First-principles data

crystal	symmetry	system	theory	remark	result	experiment
Au2NiAg	F-43m, #216	-	EAM (force field)	without LO-TO splitting	highest zone-center phonon frequency 164 cm⁻¹	-
MgZnO2	Cmmm	+1.6% biaxial strain in the (001) plane	vdW-DF-cx+U	-	calculated band gap 2.43 eV	Mg0.5Zn0.5O (alloy): band gap 4.5 eV (film, metastable solid solution)
HgBr2	-	2D form	LDA	-	electron affinity 4.92 eV	-
Li2ZrTeO6	R3, #146	+0.8% biaxial strain in the (0001) plane	PBE	-	static dielectric constant 23.8	-
C15 LaNi2	-	+1.5% biaxial strain in the (111) plane, other dimensions held	PBE	-	lowest optical phonon at the zone centre (negative if imaginary) 89.83 cm⁻¹	-
HfZr2TaN4	P3m1, #156	-	PBE	-	density of states within about 0.4 eV of the Fermi level 0.325 states/eV per atom	-
SnSSe	Cc, #9	+1.6% uniaxial strain along [010], other dimensions held	r²SCAN	-	mean distance to the nearest neighbour 2.459 Å; shortest distance from Se to its first shell of neighbours 2.542 Å; longest distance from Se to its first shell of neighbours 2.544 Å	-
Cs2SnBrI5	I4mm	+2.4% biaxial strain in the (001) plane	PBE	-	calculated band gap 0.24 eV	Cs2SnBrI5 (alloy, Fm-3m): band gap 1.38 eV (film, optical absorption edge)
NbAl5	P6322	+1.6% uniaxial strain along [0001]	PET-MAD-S 1.6 (machine-learned potential)	-	lowest optical phonon at the zone centre (negative if imaginary) 121.0 cm⁻¹	-
SnC	P63mc	+3% uniaxial strain along [1-100], other dimensions held	WC	-	calculated smallest direct gap 0.648 eV	-
vacancy-ordered double perovskite Cs2PtCl6	Fm-3m	-	WC	-	hole mass (harmonic mean over directions) 3.338 m_e	-
CaPb2	P63/mmc	-1% biaxial strain in the (0001) plane	revPBE	-	volume 33.7 Å³ per atom	-
CsCu2Cl3	Cmcm	+3% biaxial strain in the (001) plane	PBEsol	-	energy relative to the unstrained cell 1.716 meV/atom; mean in-plane stress, positive in tension 0.492 GPa	-
GeSSe	-	2D form	r²SCAN	-	calculated band gap 0.41 eV	-
Sn5MgO6	P4mm, #99	at 4 GPa	HSE06@PBE	-	calculated band gap 0.36 eV	-
NaTaN2	R-3m, #166	on the lattice of CuTaN2	r²SCAN	-	calculated band gap 1.87 eV	-
BaSnZr2O6	Amm2, #38	-	SevenNet-l3i5 (machine-learned potential)	-	lowest optical phonon at the zone centre (negative if imaginary) -96.13 cm⁻¹	-
ordered PbS0.4Se0.6	C2/m, #12	-	mBJ	-	calculated smallest direct gap 0.875 eV	-
ordered Sn0.3Ge0.6Si0.1	R3m, #160	-0.5% biaxial strain in the (0001) plane	LDA	-	density of states within about 0.2 eV of the Fermi level 0.040 states/eV per atom; energy relative to the unstrained cell 0.575 meV/atom; mean in-plane stress, positive in tension -0.717 GPa	-
CsPbSnBr5	Fmmm, #69	-	PBE	-	formation energy -1.21 eV per atom	-
hexagonal-diamond Ge	P63/mmc, #194	+4.5% shear strain between [1-100] and [0001]	Tersoff (force field)	-	lowest optical phonon at the zone centre (negative if imaginary) 107.5 cm⁻¹	-
pyrochlore Lu2Ti2O7	Fd-3m	-1% biaxial strain in the (001) plane	MACE-MPA-0 (machine-learned potential)	-	energy relative to the unstrained cell 2.908 meV/atom; mean in-plane stress, positive in tension -4.106 GPa	-
Li3Cd	Fm-3m, #225	-	vdW-DF2	-	lowest optical phonon at the zone centre (negative if imaginary) 174.2 cm⁻¹	-
Hg2MgZnS4	P3m1, #156	P3m1 order with 30% unlike pairs	PBEsol	-	volume 23.1 Å³ per atom	-
Hf9V4As	P63/mmc, #194	-	PBE	-	net magnetic moment 0.00 μB per atom	-
ZrTiSeS3O2	-	sheet, +1% biaxial strain in its plane	LDA	doubtful	ionization potential 5.49 eV	-
ordered ZnS0.5Se0.5	P-4m2, #115	-0.5% uniaxial strain along [100]	SevenNet-l3i5 (machine-learned potential)	without LO-TO splitting	highest zone-center phonon frequency 268 cm⁻¹	-
NbSiC2	P3m1, #156	+2% biaxial strain in the (0001) plane	PBEsol	doubtful: the average over energy may be far from the value at the Fermi level itself, and can even change the other way	density of states within about 0.4 eV of the Fermi level 0.314 states/eV per atom	-
La2TaNbO8	C2, #5	-2.25% biaxial strain in the (100) plane	r²SCAN	-	volume 13.5 Å³ per atom	-
Sc3AlGaN5	Imm2, #44	+2.25% biaxial strain in the (010) plane	PW91	-	calculated smallest direct gap 1.056 eV	-
Cs6ZnSnS6	Cm, #8	+2.4% biaxial strain in the (100) plane, other dimensions held	PBEsol	doubtful	hole mass (harmonic mean over directions) 6.668 m_e	-
InB2AlN4	P-4m2, #115	-	MACE-MPA-0 (machine-learned potential)	-	volume 9.1 Å³ per atom	-